First-principles data

When delta-GaSe (space group P63mc) is calculated with HSE06@PBE, the theoretical E<sub>g</sub> is 1.5 eV. Measurements on GaSe (P63mc) find a band gap of 3.0 eV (film, 2 layers, 77 K, scanning tunnelling spectroscopy).